Crystal & Symmetry & Case & Functional & Remark & Result & measured \\
\hline
HgZnSeTe & P3m1 & - & DFT (LDA) & - & theoretical band gap 0.00 eV & - \\
magnesium lanthanum iridium germanide (MgLaIrGe$_{2}$) & I$\bar{4}$m2 & +2.4% uniaxial strain along [001] & DFT-PBEsol & - & volume 19.4 Å³ per atom & - \\
beryllium mercury copper selenide (BeHgCuSe$_{3}$) & Imm2 & - & DFT (r2SCAN) & doubtful: the result may have an error that comes from the set-up or the analysis & mean distance from the Se site to its first shell of neighbours 2.386 Å & - \\
yttrium gallium oxide (Y$_{6}$Ga$_{3}$O$_{2}$) & I4/mmm & - & hybrid DFT (HSE06) & - & volume 22.5 Å³ per atom & - \\
L10 PtCo & - & - & DFT (LDA) & not the ground state & density of states within about 0.4 eV of the Fermi level 1.647 states/eV per atom; largest spin moment on one atom 1.281 μB; magnetocrystalline anisotropy (positive for an easy axis) -0.051 meV/atom; magnetocrystalline anisotropy per volume (positive for an easy axis) -0.659 MJ/m³; orbital moment of the most magnetic element 0.043 μB & ordered moment = 1.7 μB (for Co, on a powder), magnetic anisotropy constant = 4.9 MJ/m³ \\
In4Bi & P-3m1 & +2.4% shear strain between [0001] and [11-20] & PBEsol+D3(BJ) & - & density of states within about 0.2 eV of the Fermi level 0.417 states/eV per atom; energy relative to the unstrained cell 0.470 meV/atom; shear stress 0.236 GPa & - \\
corundum-type Ti2O3 & R-3c & - & PET-OMat-S (machine-learned potential) & - & volume 10.6 Å³ per atom & volume = 10.53 Å³/atom (diffraction) \\
Co3Cu5 & P4mm & - & PBEsol+SOC & - & magnetic moment 0.60 μB per atom & - \\
bismuth tungstate & Aea2 & -1.5% biaxial strain in the (001) plane & DFT (r2SCAN) & doubtful & electron effective mass 1.57 electron masses & - \\
MnFeZn2 & I4/mmm & at 3 GPa & SevenNet-l3i5 (machine-learned potential) & - & bulk modulus 163 GPa & - \\
intermetallic Au$_{3}$In & Pmmn & - & vdW-DF-cx & - & density of states within about 0.2 eV of the Fermi level 0.304 states/eV per atom & - \\
Zn$_{2}$BiSbO$_{6}$ & R$\bar{3}$ & - & mBJ & - & onset of strong absorption (10 per μm) 4.008 eV; reflectance at 589 nm 11.53 %; refractive index at 589 nm 2.028; extinction coefficient at 589 nm 0.000; refractive index at 193 nm 2.136; extinction coefficient at 193 nm 1.007 & - \\